Simulation summary

With SevenNet-0 (machine-learned potential), we obtain for defect pyrochlore CsW2O6 a volume of 16.1 Å³ per atom.
With PBEsol, we obtain for Ga2NP (P-3m1) a volume of 12.9 Å³ per atom.
With PBE, we obtain for L10 TiGa (P4/mmm) (-1.2% uniaxial strain along [001]) a lattice constant a of 2.826 Å, a lattice constant c of 3.924 Å, a density of 6.228 g/cm³, a mean distance to the nearest neighbour of 2.801 Å, a shortest distance from Ti to its first shell of neighbours of 2.801 Å and a longest distance from Ti to its first shell of neighbours of 2.826 Å.
As measured, MoO3 (Pnma) has an optical gap of 3.05 eV (approximate). Calculations on MoO3 (Pm-3m) with r2SCAN yield a calculated band gap of 0.18 eV.
With PBEsol, we obtain for NaTaO3 (sodium tantalum oxide) (R-3) a mean electron mass of 1.91 electron masses.
With PET-OMat-S (machine-learned potential), we obtain for MnFe6Pt (P4/mmm) (-1% uniaxial strain along [110]) a volume of 12.2 Å³ per atom.
Calculations on LuGaSb (Imma) with MACE-MPA-0 (machine-learned potential) (remark: doubtful: it relaxed to a cell whose proportions differ from the given one's by over 8%) yield an energy of formation of -0.37 eV per atom.
With LDA, we obtain for CrZn13 (C2/m) a density of states within about 0.4 eV of the Fermi level of 0.327 states/eV per atom.
Measurements on TiO2 (P42/mnm) find a smallest direct gap of 3.2 eV (rutile). With AM05, we obtain for rutile (titania) a calculated smallest direct gap of 1.838 eV.
Calculations on GaSb (gallium antimonide) (Pa-3) with r2SCAN yield a density of states within about 0.4 eV of the Fermi level of 0.134 states/eV per atom.
Calculations on CuPdNiSn (F-43m) (on the lattice of CuPdNiGa) with PBE yield a density of states within about 0.2 eV of the Fermi level of 0.429 states/eV per atom, a mean Fermi velocity of 7.881 10⁵ m/s and a largest spin moment on one atom of 0.000 μB.
With PBEsol, we obtain for CuCrTe2 (P-4m2) a volume of 26.0 Å³ per atom.
Experiment gives HgTe (F-43m) a volume of 33.70 Å³/atom (diffraction). With LDA, we obtain for HgTe (mercuric telluride) (F-43m) a volume of 33.9 Å³ per atom.
With r2SCAN+D3(BJ), we obtain for GeC (germanium carbide) (P6_3/mmc) (at 1.5 GPa) (remark: doubtful) a lowest optical phonon at the zone centre (negative if imaginary) of 50.92 cm⁻¹.
With PBEsol, we obtain for wurtzite MgO (P63mc) (+1.6% uniaxial strain along [11-20], other dimensions held) an energy relative to the unstrained cell of 1.637 meV/atom and a uniaxial stress, positive in tension of 3.024 GPa.
Calculations on Na2MnCl4 (Pbam) with PBE yield a longest distance from Mn to its first shell of neighbours of 2.602 Å.
Calculations on Zn4SSe2Te (P3m1) with PBEsol+D3(BJ) yield a mean electron mass of 0.12 electron masses.
Calculations on RuCoNi (P3m1) (+3% biaxial strain in the (0001) plane) with PBE yield a net moment of 0.62 μB per atom.
With LAK, we obtain for MgSb2 (P21/m) a density of states within about 0.4 eV of the Fermi level of 0.320 states/eV per atom.
Calculations on Sc5AlN6 (P2/m) with PBEsol yield a lattice constant a of 5.413 Å, a lattice constant b of 3.120 Å, a lattice constant c of 7.638 Å, a density of 4.323 g/cm³, a mean distance to the nearest neighbour of 2.186 Å and a β of the conventional cell of 90.31 °.
Calculations on Ag2In2IClBr2 (P4mm) with PBE0 yield a calculated smallest direct gap of 3.253 eV.
Calculations on La2YLuO6 (P3m1) (P3m1 order with 10% unlike pairs) with PBE yield an energy of formation of -3.47 eV per atom.
Calculations on SiZrCN (P4/mmm) with PET-OMAD-S (machine-learned potential) yield a bulk modulus of 191 GPa.
Calculations on BiSbSeTe2 (Imm2) with PBE yield a calculated band gap of 0.00 eV.